CoGaAl2 (#63) by DFT-r2SCAN -> a* 0.00, b* coordinate in CIELAB colour space -4, C*ab 4
LaCuFeO4(O2) (P1) by r²SCAN+U -> rms vibrational amplitude of Fe in the a direction at 298 K 0.091 angstrom, u_rms(Fe) along b at 298 K 0.084 angstrom, 298 K rms displacement ⟨u_c²⟩^(1/2) of iron atoms 0.085 angstrom, rms vibrational amplitude of O in the a direction at 298 K 0.135 angstrom, u_rms(O) along b at 298 K 0.115 angstrom, 298 K rms displacement ⟨u_c²⟩^(1/2) of oxygen atoms 0.111 angstrom
ZnSnAs2(101)/AgInS2(101) junction, coincidence cell 2 by r²SCAN+rVV10 with dielectric-dependent hybrid r²SCAN band edges (remark: this method missed its lab check) -> valence-band edge of ZnSnAs2 above that of AgInS2 0.71 eV, conduction-band edge of ZnSnAs2 above that of AgInS2 -0.42 eV
PdPtGe4 (Pnc2) by DFT-r2SCAN -> Vzz(Pt) -12.2 ×10²¹ V/m², EFG asymmetry parameter η at the Pt site 0.81
spinel ZnFe2O4 (#227) by r²SCANh -> mean atomic volume 10.6 Å³ per atom; vs lab value: volume 10.74 Å³/atom (diffraction)
GaAl2N3 (#9), C substitutional on N, Wyckoff position 4a (0.37, 0.41, 0.12) by DFT-HSE06 -> (+3/+1) level relative to the valence band maximum 0.23 eV
TaIrAl (#107) by DFT-r2SCAN -> Ir NQCC (absolute value) 45.5 MHz, highest NQR transition frequency for Ir 22.7 MHz
CuGa3As2Te2 (P-4m2), interstitial H by DFT-HSE06 -> (+1/-1) level relative to the valence band maximum 0.45 eV, (+1/-1) level's depth below the conduction band minimum 0.48 eV
Zn3WN4 (#31), native Zn interstitial, chemical potentials set by the host's decomposition products by r²SCAN with HSE06 band edges (remark: further charges may be stable) -> formation energy at the VBM for charge state +2 -0.90 eV
Sc3Zr3MnBi2 (#189) by DFT-r2SCAN -> Néel transition temperature 103 K, mean-field ordering temperature 371 K, Weiss temperature θW 326 K, bandwidth of the spin-wave dispersion 176 meV
Ni2Pd6Zn (#69) by r²SCAN+SOC -> orbital moment per Ni atom (M ∥ c) 0.085 μB
MgH4C4O6 (C2/c), electrons by HSE06+SOC -> largest ratio of power factor to scattering time at 300 K 14 ×10¹⁰ W/(m K² s), largest ratio of power factor to scattering time at 600 K 18 ×10¹⁰ W/(m K² s), largest ratio of power factor to scattering time at 900 K 19 ×10¹⁰ W/(m K² s)
Ca6Al2O (#12) by DFT-r2SCAN -> calculated band gap 0.00 eV
MnCu4Zn (#123) by r²SCAN+SOC -> magnetocrystalline anisotropy constant -0.43 MJ/m³, magnetocrystalline anisotropy energy -0.20 meV per magnetic atom
Ca2RuIrSi2 (#115) by DFT-r2SCAN -> EFG asymmetry parameter η at the Si site 0.12
Cr2ZrO8 (#31) by DFT-r2SCAN -> 1D u_rms(Cr) at 0 K 0.045 angstrom, 1D u_rms(Zr) at 0 K 0.039 angstrom, 1D u_rms(O) at 0 K 0.075 angstrom
Ti(10-11)–BiOCl monolayer interface by r²SCAN+rVV10 with HSE06 band edges (remark: the sheet didn't stay whole; this method failed a lab check: a barrier's change between two contacts, against spectra) -> Ec − EF at the interface 0.668 eV
TiAl3(112)/Ga2S3(010) by r²SCAN+rVV10 -> dipole potential step across the interface -1.17 eV
ZrNi4P2 (#136) by DFT-r2SCAN -> hyperbolic spectral bandwidth Δ(ħω) 0.00 eV
Y7Ir2Te2 (#44), 193Ir nuclear gamma resonance (NGR) spectrum by DFT-r2SCAN -> quadrupolar splitting for Ir 4.39 mm/s, Vzz(Ir) 27.6 ×10²¹ V/m², EFG asymmetry parameter η at the Ir site 0.45
beta-Ga2O3, Fe substitutional on Ga, most favourable growth environment for this defect, position 4i, (x, y, z) = (0.34, 0, 0.19) by r²SCAN with HSE06 band edges -> formation energy for EF in the middle of the band gap 0.28 eV
Ti2NiRh (#123) by DFT-r2SCAN -> G 51.2 GPa, Young modulus 141 GPa, elastic anisotropy index Aᵁ 0.22
LiP (#14), electron carriers by r²SCAN+SOC (remark: The undoped crystal's own electrons and holes change the coefficient by 10 μV/K or more up to 10¹⁸ per cm³ at 900 K, and the second set's often at heavier doping and lower temperature too. Those values hang on the gap, and on giving electrons and holes the same relaxation time. r2SCAN usually makes a gap too narrow. HSE06 gives these bands a gap of 1.49 eV) -> largest ratio of power factor to scattering time at 300 K 7.9 ×10¹⁰ W/(m K² s), largest ratio of power factor to scattering time at 600 K 23 ×10¹⁰ W/(m K² s), largest ratio of power factor to scattering time at 900 K 39 ×10¹⁰ W/(m K² s)
CsMnSb (#129) by DFT-r2SCAN -> Néel transition temperature 242 K, highest magnon speed 23 km s⁻¹
Cu2ZnSnTe2Se2 (#5) by r²SCAN+rVV10 -> rms vibrational amplitude of Cu in the a direction at 298 K 0.134 angstrom, u_rms(Cu) along b at 298 K 0.131 angstrom, 298 K rms displacement ⟨u_c²⟩^(1/2) of copper atoms 0.130 angstrom, rms vibrational amplitude of Zn in the a direction at 298 K 0.119 angstrom, u_rms(Zn) along b at 298 K 0.121 angstrom, 298 K rms displacement ⟨u_c²⟩^(1/2) of zinc atoms 0.121 angstrom
RbMnCl3·2H2O (#2) by r²SCAN+SOC -> magnetocrystalline anisotropy constant 0.059 MJ/m³, magnetocrystalline anisotropy energy 0.066 meV per magnetic atom
V4AuAl3 (Immm), 197Au Mössbauer spectrum by DFT-r2SCAN -> quadrupolar splitting for Au 2.21 mm/s, Vzz(Au) 20.9 ×10²¹ V/m², EFG asymmetry parameter η at the Au site 0.05
MnCoP2 (#11) by r²SCAN+SOC -> Mn orbital moment for magnetization along the b axis 0.012 μB, orbital moment of Mn with magnetisation in the [−0.08 0 1] direction 0.012 μB, orbital moment of Co with magnetisation in the [−0.08 0 1] direction 0.003 μB
amorphous Sr0.9Tb0.1O1.05 on GaN by r²SCAN with hybrid band edges (remark: a learned potential made the glass; 4f levels left out; this method missed its lab check) -> valence-band edge of GaN above that of Sr0.9Tb0.1O1.05 -0.171 eV
Nb2(PO4)3 (#15) by DFT-r2SCAN -> spin wave stiffness parameter Dsw 380 meV Å², magnetic exchange stiffness (Aex) 0.62 pJ/m
C7H7MnN7O (#9) by r²SCAN+SOC -> magnetocrystalline anisotropy constant 0.019 MJ/m³, magnetocrystalline anisotropy energy 0.029 meV per magnetic atom
CrFe (#67) by r²SCAN+SOC -> magnetocrystalline anisotropy constant 0.23 MJ/m³, magnetocrystalline anisotropy energy 0.033 meV per magnetic atom